First-principles data

crystal; space group; case; theory; remark; result; measured
monoclinic Ga5InAs6; Cm, #8; (010) facet, 12.4 Å thick layer; LDA; -; ionization energy 5.12 eV; -
alpha-rubidium tetrafluoroaluminate; P4/mbm, #127; -; GGA-PBE; -; "cell length a 5.229 Å; c-axis lattice parameter 6.421 Å; D_calc 3.565 g/cm³; average nearest-neighbour interatomic distance 2.015 Å; minimum distance between any two atoms 1.792 Å"; a = 5.138, c = 6.291 Å (diffraction)
WTiTe3S; -; sheet; WC; -; D(E) averaged from about 0.4 eV below to about 0.4 eV above EF 0.563 states/eV per atom; -
C40 niobium disilicide; P6222, #180; -; revPBE; doubtful: it includes the strain energy of another functional's geometry; formation energy -0.53 eV atom⁻¹; formation enthalpy -32.1 kcal/mol (298 K)
Cd3S2Se; P-3m1; -; GGA-PBEsol; -; D(E) averaged from about 0.2 eV below to about 0.2 eV above EF 0.168 states/eV per atom; -
MoV2O8; -; sheet; r²SCAN+D3(BJ); -; electron effective mass 1.00 m₀; -
monoclinic Mo2W2S3Te5; Pm, #6; -; rev-vdW-DF2; -; "cell length a 5.861 Å; b lattice parameter 3.388 Å; c-axis lattice parameter 13.58 Å"; -
cubic indium nitride; -; (110) facet, 8.9 Å thick layer; PBE+rVV10L; doubtful: it includes the strain energy of another functional's geometry; surface energy per unit area 1.51 J m-2; -
Li2Mg4PtNi; R-3m; neutral Mg-on-Pt antisite, 32-atom cell, from the pure elements; r²SCAN+rVV10; doubtful: it includes the strain energy of another functional's geometry; formation energy 2.78 eV; -
Cu5Au; -; (001) film, ~13 Å thick ({111} of the parent cubic lattice), outermost Cu replaced by Ni; GGA-PBE; -; "average nearest-neighbour interatomic distance 2.555 Å; distance between the outermost atomic planes 10.65 Å; nearest-neighbour separation between a substitutional atom and the host film 2.564 Å"; -
hexagonal Ge2Bi2Te5; P-3m1; -; LDA; -; "calculated largest Eg near the Fermi energy 0.615 eV; calculated energy of the lowest unoccupied state relative to the highest occupied state 0.615 eV"; -
tetragonal Ru2TaTi; P4/mmm, #123; (110) facet, 4.3 Å thick layer; GGA-PBEsol; -; D(E) averaged from about 0.2 eV below to about 0.2 eV above EF 0.809 states/eV per atom; -